Calculated properties

silver selenide (Cmcm) by r2SCAN meta-GGA -> mean atomic volume 19.2 Å³/atom [lab value: Ag2Se (P212121): volume 19.80 Å³/atom (diffraction)]
RbNiTc2O8 (C2/m) by r2SCAN+U -> mean atomic volume 16.9 Å³/atom
Ca<sub>4</sub>PtAu (P4/mmm) by r2SCAN meta-GGA -> mean atomic volume 29.4 Å³/atom
CuSnGeTe3 (P21/m) by r2SCAN+rVV10 -> mean atomic volume 27.1 Å³/atom
C<sub>10</sub>H<sub>16</sub>Cl<sub>2</sub>N<sub>2</sub>O<sub>4</sub> (P2<sub>1</sub>/c) by r2SCAN+rVV10 -> mean atomic volume 9.5 Å³/atom
KNiPuS<sub>3</sub> (Cmcm) by r2SCAN meta-GGA -> mean atomic volume 23.6 Å³/atom
VFeNiRu (Pmmm) by r2SCAN meta-GGA -> mean atomic volume 12.3 Å³/atom
C<sub>13</sub>H<sub>9</sub>ClN<sub>2</sub>O<sub>2</sub> (P2<sub>1</sub>) by r2SCAN+rVV10 -> mean atomic volume 9.8 Å³/atom
Tm<sub>4</sub>B<sub>3</sub>C<sub>4</sub> (P-1) by r2SCAN meta-GGA -> mean atomic volume 12.9 Å³/atom
Ba15Sr4Ca (P4/mmm) by r2SCAN meta-GGA -> mean atomic volume 61.8 Å³/atom
YSc<sub>2</sub>HfAs<sub>4</sub> (P2/m) by r2SCAN meta-GGA -> mean atomic volume 21.2 Å³/atom
CuCr<sub>2</sub>WO<sub>8</sub> (Cmmm) by r2SCAN+U -> mean atomic volume 10.2 Å³/atom
BaMn2Ru4O11 (C2/c) by r2SCAN+U -> mean atomic volume 11.5 Å³/atom
NiRhVS<sub>4</sub> (Imma) by r2SCAN meta-GGA -> mean atomic volume 16.5 Å³/atom
Pd<sub>2</sub>GeO<sub>6</sub> (Pnnm) by r2SCAN meta-GGA -> mean atomic volume 10.4 Å³/atom
NpSnBr<sub>6</sub> (P-31c) by r2SCAN+U -> mean atomic volume 35.2 Å³/atom
Cs<sub>2</sub>NiCrSe<sub>4</sub> (C2/c) by r2SCAN+rVV10 -> mean atomic volume 30.3 Å³/atom
La<sub>8</sub>RhIn<sub>3</sub> (P6<sub>3</sub>mc) by r2SCAN meta-GGA -> mean atomic volume 31.8 Å³/atom
Ti<sub>4</sub>IrIn (C2/m) by r2SCAN meta-GGA -> mean atomic volume 16.8 Å³/atom
MgGa<sub>3</sub> (I4/mmm) by r2SCAN meta-GGA -> mean atomic volume 17.9 Å³/atom
La<sub>5</sub>RuPt<sub>2</sub> (C2/m) by r2SCAN meta-GGA -> mean atomic volume 32.5 Å³/atom
Y2ZnIn (P4/mmm) by r2SCAN meta-GGA -> mean atomic volume 24.5 Å³/atom
Ca<sub>2</sub>ZnIn (Fm-3m) by r2SCAN meta-GGA -> mean atomic volume 26.5 Å³/atom
UCrGa<sub>2</sub> (P2<sub>1</sub>/m) by r2SCAN meta-GGA -> mean atomic volume 17.0 Å³/atom
Rb<sub>2</sub>CeBiSe<sub>4</sub> (P2/m) by r2SCAN+rVV10 -> mean atomic volume 32.3 Å³/atom
C10H10N4 (P-1) by r2SCAN+rVV10 -> mean atomic volume 8.9 Å³/atom [lab value: volume 9.65 Å³/atom (298 K, diffraction)]
Ba2Pt2Sb (C2/c) by r2SCAN+rVV10 -> mean atomic volume 26.8 Å³/atom
Zr2CuAl3 (P63/mmc) by r2SCAN meta-GGA -> mean atomic volume 16.9 Å³/atom
YTiCo2 (P4/mmm) by r2SCAN meta-GGA -> mean atomic volume 16.1 Å³/atom
SrMgPdAg (R3m) by r2SCAN meta-GGA -> mean atomic volume 24.6 Å³/atom
PbSn<sub>3</sub>Se<sub>4</sub> (Cmmm) by r2SCAN+rVV10 -> mean atomic volume 27.4 Å³/atom
Nb<sub>2</sub>RhIr<sub>9</sub> (P4/mmm) by r2SCAN meta-GGA -> mean atomic volume 14.6 Å³/atom